HSE06 gives holmium orthovanadate (P2₁/c, No. 14) (remark: 4f levels left out) a calculated VBM–CBM gap of 4.87 eV. Measurements on HoVO4 (I41/amd) find a band gap of 3.79 eV (optical absorption).
r2SCAN+U predicts that titanium vanadium oxide (TiV₂O₆) (P2/c, No. 13) (remark: the magnetic order is undecided) has a maximum magnetic moment on an individual atom of 0.83 μ_B, a volume magnetization μ_0M of 0.22 T and an energy of the lowest non-ferromagnetic order relative to the ferromagnetic state of 0.0 meV per magnetic atom.
r2SCAN+rVV10 predicts that LaGeNbSe₅ (P-1, No. 2) has a cell volume per atom of 25.8 Å3/atom.
r2SCAN+U+rVV10 predicts that BiFe3O6 (Pna21) has a magnetic moment of 0.00 Bohr magnetons per atom.